Simulation summary

Task: estimate the r2SCAN+D3(BJ) result for Zn4SbP3Cl4 in Cm.
Answer: average electron effective mass 0.32 m_0

Task: estimate the DFT (LDA) result for tetragonal Ag$_4$Mg$_5$Tl in P4/mmm (biaxially strained by +3% in the (001) plane).
Answer: mean density of states in a window of roughly ±0.2 eV centred on E$_F$ 0.318 states/eV per atom

Task: estimate the DFT (LDA) result for Hf4Ni3 in P6/mmm (on the lattice of Ta4Ni3).
Answer: mean density of states in a window of roughly ±0.2 eV centred on E$_F$ 0.613 states/eV per atom

Q: What does PET-OMAD-S+D3(BJ) (machine-learned potential) give for trigonal Hg$_5$MgSeTe$_5$ in P3m1 (uniaxially strained by -1.5% along [1$\bar{1}$00])?
A: The volume is 31.9 Å³/atom.

Task: estimate the DFT-PBEsol result for tetragonal CdMgY$_6$Zn$_4$ in P4/mmm.
Answer: minimum optical phonon frequency ω$_{min}$ at the Γ point (imaginary modes negative) 40.63 cm^-1

Task: estimate the r2SCAN+D3(BJ) result for C14H10N4S4 in C2/m (-2.4% uniaxial strain along [001]).
Answer: volume 10.7 Å³/atom

Q: What does PET-MAD-S 1.6 (machine-learned potential) give for Ni3AgCuGa3 in Pmm2 (-1.5% biaxial strain in the (100) plane)?
A: The strain energy per atom is 3.279 meV per atom and the mean in-plane stress σ$_∥$ (positive = tensile) is -2.732 GPa.

Q: What does DFT-r2SCAN give for cubic AgF$_6$TlV in F$\bar{4}$3m?
A: The formation energy per atom is -2.46 eV per atom.

Q: What does OFR2 give for L10 CoPt (+4.5% (001) biaxial strain, out-of-plane dimension fixed)?
A: The total magnetic moment per atom is 1.20 μB per atom.
When unstrained CoPt (P4/mmm) is measured, the net moment is 1.2 μB/atom.

Q: What does DFT-PBEsol give for tetragonal Au$_4$Mg$_3$Mn in I4/mmm?
A: The volume is 16.8 Å³/atom.

Task: estimate the DFT (LDA) result for AsTe2 in C2/m (-3% uniaxial strain along [100]) (remark: doubtful: the gap is so narrow that the bands may be crossed or inverted).
Answer: calculated E$_g$ 0.02 eV

Task: estimate the DFT-PBEsol result for tetragonal AlFe$_3$GeSi in P4/nmm.
Answer: formation energy per atom -0.38 eV per atom